DFT results

In1 Na2 Te4 Tl1 (I-42m)
functional: r2SCAN+rVV10
volume: 31.0 Å³/atom

CuScSe2 (P3m1)
functional: r2SCAN, of the electrons alone, at long wavelengths
refractive index: 3.251
birefringence: 0.084

Na2CO3 (C2/c)
functional: r²SCAN
formation energy: -1.83 eV/atom
measured: Na2CO3 (C2/m): formation enthalpy = -1131 kJ/mol (298 K)

Ca2 I3 In1 Te2 (P3m1)
functional: HSE
calculated band gap: 1.45 eV

Te3S (P3121)
functional: r²SCAN
hole mass in the heaviest direction: 0.61 mₑ
holes' distance to the next band at their edge: 0.53 eV
electrons' least distance to the next band, among the states near their edge: 0.00 eV
holes' least distance to the next band, among the states near their edge: 0.03 eV
complexity factor of the holes: 19.3

rock-salt cadmium selenide
functional: r2SCAN+rVV10
formation energy: -0.66 eV/atom
measured: CdSe (α, P63mc): formation enthalpy = -136.6 kJ/mol, or -0.7079 eV/atom (298.15 K, emf)

half-Heusler TaIrSn, element: Sn
functional: PBEsol, harmonic
lowest optical phonon at Γ (negative if imaginary) by PBEsol: 160 cm⁻¹
highest phonon at Γ without the LO shift by PBEsol: 197 cm⁻¹
lowest phonon among the waves that double the cell (negative if imaginary) by PBEsol: 89 cm⁻¹
most imaginary phonon (negative, or 0 if there is none) by PBEsol: 0 cm⁻¹
top of the phonon spectrum by PBEsol: 226 cm⁻¹
mean phonon frequency by PBEsol: 153 cm⁻¹

I1 Pd1 Sb1 (P213)
functional: r²SCAN
magnetic moment: 0.00 μB/atom

Cs1 Lu1 O2 (R3m)
functional: r²SCAN
static dielectric constant: 17.0

ScZn2Ga3 (P4mm)
functional: r2SCAN, from the optical spectrum
plasma energy of the free electrons: 5.25 eV

KLaTe2 (R-3m)
functional: r²SCAN
electronic permittivity: 5.66

Li1 N1 Sr1 (P42/mmc)
functional: HSE
formation energy: -0.47 eV/atom

Bi1 In1 Se3 (R3m)
functional: HSE06+D3
calculated band gap: 1.08 eV
measured: Bi1 In1 Se3 (alloy, R-3m): band gap = 0.85 eV (film, optical)

Ir1 Li2 Pd1 (Pmm2)
functional: r²SCAN
formation energy: -0.28 eV/atom

sodium hafnate (C2/m)
functional: r2SCAN+rVV10
remark: without LO-TO splitting
highest zone-center phonon: 642 cm-1

B1 Ir3 Zr1 (Pm-3m)
functional: r²SCAN
formation energy: -0.62 eV/atom

As1 B1 Nb2 (P63/mmc)
functional: r²SCAN
lowest plasma frequency of any direction: 2.66 eV
highest plasma frequency of any direction: 3.92 eV
root-mean-square Fermi velocity: 4.32 10⁵ m/s
resistivity times mean free path: 23.4 10⁻¹⁶ Ω m²
resistivity times mean free path, along the best axis: 16.9 10⁻¹⁶ Ω m²
resistivity times mean free path, along the worst axis: 28.9 10⁻¹⁶ Ω m²

In1 Sc1 Sn5 Th1 (P4/mmm), spin-unpolarized
functional: r2SCAN+rVV10
calculated band gap: 0.00 eV

In1 O6 Sb1 Zn2 (R3)
functional: r²SCAN
hole mass in the heaviest direction: 8.49 mₑ
holes' distance to the next band at their edge: 0.01 eV
electrons' least distance to the next band, among the states near their edge: 4.45 eV
holes' least distance to the next band, among the states near their edge: 0.00 eV
distance from the electrons' edge to the other spin's: 0.00 eV
distance from the holes' edge to the other spin's: 0.00 eV

vanadium diselenide (P-3m1)
functional: GGA-PBEsol
density: 6.04 g/cm³
states at Fermi level: 0.65 per eV per atom

Ga1 In1 S3 (Cmc21)
functional: r2SCAN+rVV10
density: 4.18 g/cm³
energy above competing phases: -9 meV/atom
cohesive energy: 3.78 eV/atom

CrB-type HfPt
functional: r²SCAN
plasma energy in r2SCAN: 4.06 eV
resistivity at 300 K of a square wire 8 nm wide in r2SCAN: 23.2 μΩ cm
phonon-limited resistivity at 77 K by Ziman's formula in r2SCAN: 4.09 μΩ cm
rise of the phonon-limited resistivity with temperature at 300 K in r2SCAN: 0.35 % per K
Drude lifetime of the electrons at 300 K in r2SCAN: 14.9 fs
ratio of the highest to the lowest resistivity by direction: 2.04

Lu1 Ni4 P2 (P42/mnm)
functional: r²SCAN
formation energy: -0.86 eV/atom

boron phosphide (R3m)
functional: PBE0
magnetic moment: 0.00 μB/atom

beryllium telluride (F-43m)
functional: r2SCAN+rVV10
volume: 22.4 Å³/atom

Bi1 Na1 Te2 (R-3m)
functional: r2SCAN+rVV10
formation energy: -0.64 eV/atom

erbium niobate (I41/a)
functional: HSE
remark: 4f levels left out
calculated least direct gap: 5.70 eV

tetragonal Na3PS4 (P-421c)
functional: r²SCAN
volume: 21.3 Å³/atom
measured: volume = 21.44 Å³/atom (300 K, diffraction)

sodium tin bromide (P63)
functional: r2SCAN+rVV10
volume: 31.6 Å³/atom

Al1 Li2 Sc1 (I4/mmm)
functional: r²SCAN
volume: 17.2 Å³/atom

Ag2 In1 (Cmcm)
functional: r²SCAN
magnetic moment: 0.00 μB/atom

thallium borohydride (P42/nmc), start: r²SCAN
functional: GW (G0W0 from r2SCAN)
calculated band gap: 5.97 eV